{"compound": "RbAlF4", "space_group": "P4/mbm", "observed": "volume = 13.84 Å³/atom (diffraction)", "method": "GGA-PBE", "volume per atom [Å³ per atom]": 14.6}
{"compound": "rutile GeO2", "space_group": "P42/mnm", "system": "at 8 GPa", "observed": "GeO2 (P42/mnm) at ambient pressure: volume = 9.21 Å³/atom (diffraction)", "method": "MACE-MPA-0 (machine-learned potential)", "volume per atom [Å³ per atom]": 9.4}
{"compound": "CoMoSi", "space_group": "F-43m", "system": "(001) biaxial strain, ε = -2%", "method": "PET-OMat-S (machine-learned potential)", "volume per atom [Å³ per atom]": 14.0}
{"compound": "TaGaAs2Br2", "space_group": "Pm", "system": "at 0.5 GPa", "method": "PBE+D3(BJ)", "volume per atom [Å³ per atom]": 22.6}
{"compound": "löllingite-type ruthenium diarsenide", "observed": "volume = 16.61 Å³/atom (diffraction)", "method": "AM05", "volume per atom [Å³ per atom]": 16.5}
{"compound": "Ge3Si5", "space_group": "P3m1", "system": "(0001) biaxial strain, ε = -3%", "method": "GGA-PBE", "volume per atom [Å³ per atom]": 20.6}
{"compound": "TaTiScO6", "space_group": "P42nm", "method": "GGA-PBE", "volume per atom [Å³ per atom]": 11.6}
{"compound": "Sc3InN4", "space_group": "R-3m", "system": "+1.2% uniaxial strain along [1-100]", "method": "GGA-PBE", "volume per atom [Å³ per atom]": 11.9}